Calculated properties

## hexagonal LaAuGe (P-6m2, #187)
DFT (PBEsol) results
volume: 23.2 A^3/atom
measured: LaAuGe (P63mc): volume = 23.45 Å³/atom (diffraction)

## orthorhombic Y<sub>2</sub>ZrScP<sub>2</sub> (Immm, #71), under biaxial strain of +0.8% in the (001) plane
PET-OMAD-S (machine-learned potential) results
remark: without LO-TO splitting
highest Γ-point phonon frequency: 267 cm⁻¹

## rhombohedral TiFeO<sub>3</sub> (R3c, #161)
rVV10 results
magnetic moment per atom: 0.00 μ_B/atom

## trigonal Ta<sub>8</sub>SiC<sub>3</sub> (P-3m1, #164)
r2SCAN meta-GGA results
E<sub>f</sub>: -0.39 eV/atom

## cubic LiZrRuSb (F-43m, #216)
DFT (PBEsol) results
remark: without LO-TO splitting
highest Γ-point phonon frequency: 391 cm⁻¹

## Mo4ZnC2P (P-6m2), on the lattice of Nb4ZnC2P
r2SCAN meta-GGA results
density of electronic states g(E) within roughly 0.2 eV on either side of the Fermi level: 0.494 states/eV per atom

## orthorhombic La<sub>2</sub>NiZn (Amm2, #38)
r2SCAN meta-GGA results
E<sub>f</sub>: -0.26 eV/atom

## tetragonal LaAuZn<sub>3</sub> (I4mm, #107)
r2SCAN+SOC results
volume: 20.0 A^3/atom